{"compound": "ferroelectric lithium niobate", "system": "(11-20) facet, thickness t = 5.1 Å", "method": "PBEsol", "VBM depth below vacuum [eV]": 6.4}
{"compound": "HfTaTi2O8", "space_group": "C2/m", "method": "r2SCAN", "cell length a [Å]": 9.418, "length of lattice vector b [Å]": 6.171, "unit-cell parameter c [Å]": 4.703, "volumetric mass density [g/cc]": 7.086, "mean nearest-neighbour distance [Å]": 1.994, "∠(a, c) of the conventional cell [degrees]": 90.64}
{"compound": "β-GaS", "space_group": "P63/mmc", "system": "sheet, 2 layers", "method": "rev-vdW-DF2", "electron affinity χ [eV]": 4.1}
{"compound": "hexagonal close-packed ruthenium", "system": "(10-10) facet, thickness t = 9.3 Å", "method": "PBEsol", "density of states within about 0.2 eV of the Fermi energy [states/eV per atom]": 1.241}
{"compound": "PbSi5C6", "space_group": "Cm", "system": "Ge substituting for Si (site 3 of 5), 1 in 10", "method": "HSE06@PBE", "theoretical widest gap in the density of states around EF [eV]": 1.561, "theoretical ε(lowest unoccupied) − ε(highest occupied) [eV]": 1.561}
{"compound": "HfZrSe2Te2", "space_group": "No. 12", "method": "rev-vdW-DF2", "bulk modulus B [GPa]": 29}
{"compound": "InAl5As6", "space_group": "No. 8", "system": "neutral vacancy on the Al sublattice (site 4 of 5), supercell size: 36 atoms", "method": "PBEsol", "average outward displacement of the defect's nearest neighbors [Å]": -0.248, "max. displacement of host atoms [Å]": 0.504}
{"compound": "K2PtF6 (potassium hexafluoroplatinate(IV))", "space_group": "No. 164", "system": "(10-10) facet, thickness t = 15.3 Å", "method": "r2SCAN", "VBM depth below vacuum [eV]": 6.3}
{"compound": "Pt3SSe5", "space_group": "No. 157", "system": "free-standing 2D crystal, number of layers: 2", "method": "HSE06", "remark": "doubtful", "electron affinity χ [eV]": 4.7}
{"compound": "Hf2NbCN2", "space_group": "No. 156", "system": "Mo on the Hf site (next to 6 N), sublattice concentration 1/8", "method": "r2SCAN", "density of states within about 0.4 eV of the Fermi energy [states/eV per atom]": 0.265}
{"compound": "AlSb (aluminum antimonide)", "space_group": "No. 36", "system": "Te on the Sb site, doped with 6.25% tellurium and biaxially strained by +0.5% in the (11-20) plane", "method": "PBEsol", "cell length a [Å]": 4.349, "length of lattice vector b [Å]": 7.570, "unit-cell parameter c [Å]": 7.196, "mean dopant–neighbour distance over the 4 closest atoms [Å]": 2.763, "per-atom volume change ΔV/V0 [%]": 0.327}
{"compound": "CdSbS2Cl", "space_group": "No. 62", "system": "(0 0 1) facet, thickness t = 19.2 Å", "method": "MS2", "VBM depth below vacuum [eV]": 5.6}
{"compound": "HfVS4", "space_group": "No. 10", "system": "free-standing 2D crystal, number of layers: 2", "method": "LDA", "density of states within about 0.2 eV of the Fermi energy [states/eV per atom]": 0.550, "spin polarization near the Fermi level [%]": 65.64, "maximum local spin moment [μB]": 0.856}
{"compound": "alpha-quartz silica", "space_group": "No. 154", "system": "(0001) facet, thickness t = 9.1 Å", "measured": "SiO2 (quartz, P3121): mean surface energy 0.78 J/m² (powder)", "method": "revPBE", "remark": "doubtful: it includes the strain energy of another functional's geometry", "surface formation energy [J/m^2]": 2.1}
{"compound": "WNbSi4", "space_group": "No. 12", "method": "PBE", "cell length a [Å]": 8.666, "length of lattice vector b [Å]": 3.257, "unit-cell parameter c [Å]": 6.513}
{"compound": "Zr2AlC MAX phase", "space_group": "P63/mmc", "system": "S substituting for C, 1 in 8", "method": "SevenNet-l3i5 (machine-learned potential)", "substitution energy E_sub [eV]": -1.1}
{"compound": "CaF2-type platinum dialuminide", "system": "(1 1 0) facet, thickness t = 10.4 Å", "method": "PBEsol", "work function [eV]": 4.6}
{"compound": "W4As4IBr3", "space_group": "No. 6", "method": "r²SCAN+D3(BJ)", "volumetric mass density [g/cc]": 8.833, "mean nearest-neighbour distance [Å]": 2.580, "cell length a [Å]": 6.204, "length of lattice vector b [Å]": 3.322, "unit-cell parameter c [Å]": 12.82, "∠(a, c) of the conventional cell [degrees]": 94.37}
{"compound": "Bi8O8TeSe3", "space_group": "No. 12", "method": "r²SCAN+D4", "heat of formation [eV/atom]": -1.1}
{"compound": "W2PtAl5", "space_group": "No. 123", "method": "optB88-vdW", "remark": "doubtful: the average over energy may be far from the value at the Fermi level itself, and can even change the other way", "density of states within about 0.4 eV of the Fermi energy [states/eV per atom]": 0.497}
{"compound": "C16 Zr2Ni", "system": "Au on the Ni site, sublattice concentration 1/8", "method": "PBE", "cell length a [Å]": 6.565, "unit-cell parameter c [Å]": 5.245, "mean dopant–neighbour distance over the 10 closest atoms [Å]": 2.828, "per-atom volume change ΔV/V0 [%]": 2.069}
{"compound": "BaZnOS (barium zinc oxysulfide)", "space_group": "No. 63", "system": "In on the Zn site, 12.5% In-doped", "measured": "undoped BaZnOS (Cmcm): band gap 3.9 eV (powder, diffuse reflectance)", "method": "PBEsol", "theoretical widest gap in the density of states around EF [eV]": 1.737, "theoretical ε(lowest unoccupied) − ε(highest occupied) [eV]": 0.000}
{"compound": "FeNi2", "space_group": "No. 10", "system": "(0 0 1) facet, thickness t = 6.0 Å", "method": "PBEsol", "total magnetic moment per atom [Bohr magnetons per atom]": 1.4}
{"compound": "InGaZnO4 (IGZO)", "space_group": "No. 160", "system": "Pb on the Ga site, sublattice concentration 1/4", "method": "MACE-MPA-0 (machine-learned potential)", "substitution energy E_sub [eV]": 3.5}